Benchmark for C6H4Br2ClN (P21/c)

Volume. Calculations give 13.48 Å³/atom with r2SCAN+rVV10. Experiment gives 14.33 Å³/atom (296 K, diffraction).